Calculated properties

| Formula | Space group | System | Functional | Remark | Result | experimental value |
|---|---|---|---|---|---|---|
| trigonal Zr2CN | P-3m1, no. 164 | (10-10) facet, 11.2 Å thick | DFT-PBE | - | mean distance to the nearest neighbour 2.271 Å; distance between the film's outermost nuclei 9.815 Å; shortest distance between two atoms 2.206 Å | - |
| trigonal NiCoTe2 | P-3m1, no. 164 | - | DFT-PBEsol | - | density of states within about 0.4 eV of the Fermi level 0.816 states/eV per atom | - |
| tetragonal Al6Co | I4/mmm, no. 139 | (1 0 0) facet, 7.0 Å thick | DFT-PBEsol | - | mean distance to the nearest neighbour 2.596 Å; distance between the film's outermost nuclei 5.445 Å; shortest distance between two atoms 2.344 Å | - |
| ZrTaAlC | P-3m1 | neutral Al vacancy, 32-atom cell, from the pure elements | DFT-PBEsol | doubtful: it includes the strain energy of another functional's geometry | defect formation energy 3.20 eV | - |
| natrite (sodium carbonate) | - | carbon-site boron (BC), x_B = 12.5% | revTPSS | - | net spin moment of the cell 1 μB; largest spin moment on one atom 0.261 μB | - |
| VNbC2 | P-6m2 | N substituting for C, 1 in 18 | DFT-r2SCAN | doubtful: it includes the strain energy of another functional's geometry | substitution energy -2.23 eV | - |
| C16 FeZr2 | - | (1 0 1) facet, 10.4 Å thick | MACE-MPA-0 (machine-learned potential) | - | surface energy 1.80 J/m² | - |
| monoclinic PtHfS2Te2 | Pm, no. 6 | - | RPBE | - | density of states within about 0.2 eV of the Fermi level 0.182 states/eV per atom | - |
| rhombohedral ordered Ga0.5Al0.5Sb | R3m, no. 160 | aluminum-site titanium (TiAl), 1 out of 7 | DFT-PBEsol | - | net spin moment of the cell 0.973 μB; largest spin moment on one atom 0.736 μB | - |
| rhombohedral AlGaO3 | R3c, no. 161 | (11-20) facet, 7.3 Å thick | HSE06@PBE | - | ionization potential 8.38 eV | - |
| trigonal ordered AlAs0.5Sb0.5 | P3m1, no. 156 | - | DFT-PBEsol | - | lattice constant a 4.176 Å; lattice constant c 6.889 Å; density 4.000 g/cm³; mean distance to the nearest neighbour 2.520 Å; shortest distance between two atoms 2.473 Å | - |
| rhombohedral Al2Sc2YN5 | R3m, no. 160 | nitrogen-site oxygen (ON) (site 5 of 5), 1 out of 20 | DFT-PBE | - | theoretical widest gap near the Fermi level 0.411 eV; theoretical gap between filled and empty levels 0.000 eV | - |
| rhombohedral LuYO3 | R3c, no. 161 | - | DFT-PBEsol | doubtful | hole mass (harmonic mean over directions) 1.791 m_e | - |
| triclinic Ga4Al2P3As3 | P1, no. 1 | - | PET-OMat-S (machine-learned potential) | - | volume 22.2 Å³ per atom | - |
| orthorhombic VNb | Cmmm, no. 65 | (1 0 0) facet, 9.6 Å thick | rVV10 | - | work function 3.97 eV | - |
| hexagonal WTaN2 | P-6m2, no. 187 | nitrogen-site oxygen (ON), x_O = 25% | DFT (LDA) | - | density of states within about 0.4 eV of the Fermi level 0.323 states/eV per atom | - |
| WC-type niobium nitride | P-6m2, no. 187 | (11-20) facet, 4.4 Å thick | DFT-PBEsol | - | density of states within about 0.2 eV of the Fermi level 0.820 states/eV per atom | - |
| t-tellurium | - | - | DFT (LDA) | - | volume 31.5 Å³ per atom | volume 33.77 Å³/atom (diffraction) |
| trigonal ordered MoS0.5Se1.5 | P3m1, no. 156 | neutral lithium interstitial (Li_i), supercell of 24 atoms | PBE+D3(BJ) | - | theoretical widest gap near the Fermi level 0.700 eV; theoretical gap between filled and empty levels 0.000 eV | - |
| ordered BiSbSe0.5S0.5Te2 | - | 2D sheet | DFT-PBEsol | doubtful | ionization potential 5.82 eV | - |
| Mg2ZnO3 | Immm | (010) surface, 4.3 Å film | r2SCAN+rVV10 | - | surface energy 1.17 J/m² | - |
| ordered W0.5Mo0.5TeS | - | 2D sheet | DFT-PBE | - | mean distance to the nearest neighbour 2.545 Å; height between the outermost atoms 3.469 Å; lattice constant a 3.216 Å; lattice constant b 6.297 Å; mean distance from Te to its 3 nearest neighbours 2.893 Å; mean distance from S to its 3 nearest neighbours 2.387 Å | - |
| tetragonal tungsten disilicide | I4/mmm, no. 139 | neutral silicon-on-tungsten antisite (SiW), in-plane strain: -3.6% biaxial, plane: (001), cell size: 27 atoms, μ_W at the W-rich limit | PET-OMat-S (machine-learned potential) | - | defect formation energy 4.81 eV | - |
| orthorhombic W2Ti | Cmmm, no. 65 | neutral tungsten-on-titanium antisite (WTi), supercell of 36 atoms | DFT-PBE | - | largest shift of a host atom 0.022 Å | - |
| monoclinic ordered ZnS0.75Se0.25 | Cm, no. 8 | - | DFT (LDA) | doubtful: it includes the strain energy of another functional's geometry | energy of formation -0.74 eV per atom | - |
| BiSb | R3m | neutral Bi vacancy, 32-atom cell | DFT-PBEsol | - | mean outward shift of the defect site's first shell of neighbours -0.305 Å; largest shift of a host atom 0.729 Å | - |
| Cd3Hg3Se2Te4 | P1 | neutral Te vacancy (next to 3 Cd and 1 Hg), 24-atom cell | DFT-HSE06 | - | theoretical widest gap near the Fermi level 0.919 eV; theoretical gap between filled and empty levels 0.919 eV | - |
| ZrSe2 | Pca21 | neutral Zr vacancy, 24-atom cell, Se-rich | DFT-PBE | doubtful: it includes the strain energy of another functional's geometry | defect formation energy 1.88 eV | - |
| orthorhombic ordered Sn0.5Ge0.25Si0.25O2 | Cmm2, no. 35 | neutral lithium interstitial (Li_i), supercell of 24 atoms | DFT-PBEsol | - | largest shift of a host atom 0.153 Å | - |
| 4H-ZnS | P63mc | (10-10) surface, 16.7 Å film | HSE06@PBE | - | ionization potential 6.65 eV | ZnS (phase not stated): ionisation energy 7.5 eV |
| tetragonal AlNiRuTi | P4mm, no. 99 | (1 1 0) facet, 4.3 Å thick | DFT-PBEsol | - | theoretical band gap 0.00 eV | - |
| YInGa2Al4O12 | R3 | - | SevenNet-0 (machine-learned potential) | - | energy of formation -2.52 eV per atom | - |